Computed values

With r2SCAN+SOC, we obtain for Hf3Sn (P63/mmc) an average volume per atom of 21 Å^3/atom.
Calculations on In2GaAuO6 (P-1) with r²SCAN yield an average volume per atom of 12 Å^3/atom.
Calculations on tetragonal PbMgBiH (P4/nmm, No. 129) with vdW-DF3-opt1 yield an average volume per atom of 23 Å^3/atom.
Calculations on tetragonal ScZrZn (P4/nmm, No. 129) with HISS yield an average volume per atom of 21 Å^3/atom.
With LDA, we obtain for LaInO3 (R-3c) an average volume per atom of 14 Å^3/atom. In the lab, LaInO3 (Pnma) shows a volume of 13.97 Å³/atom (295 K, diffraction).
Calculations on tetragonal WZn2Ag (P4/mmm, No. 123) with HSE06 yield an average volume per atom of 15 Å^3/atom.
With rigid-ion Morse (force field), we obtain for karrooite (MgTi2O5) an average volume per atom of 12 Å^3/atom. Experiment gives it a volume of 11.37 Å³/atom (diffraction).
With PET-OMAD-S (machine-learned potential), we obtain for rhombohedral ZrHfN2 (R-3m, No. 166) an average volume per atom of 12 Å^3/atom.
With SevenNet-l3i5 (machine-learned potential), we obtain for cubic MnAl (Pm-3m, No. 221) an average volume per atom of 13 Å^3/atom.
Calculations on tetragonal Ag3GeS4 (I-42m, No. 121) with rev-vdW-DF2 yield an average volume per atom of 23 Å^3/atom.
Calculations on SrCaPd2Ga2 (P-3m1) with PBEsol yield an average volume per atom of 22 Å^3/atom.
Calculations on gamma-Si3N4 (Fd-3m) (+1% biaxial strain in the (111) plane) with non-SCC DFTB (tight binding) yield an average volume per atom of 9 Å^3/atom. Experimentally, unstrained Si3N4 (P63/m) has a volume of 10.40 Å³/atom (295 K, diffraction).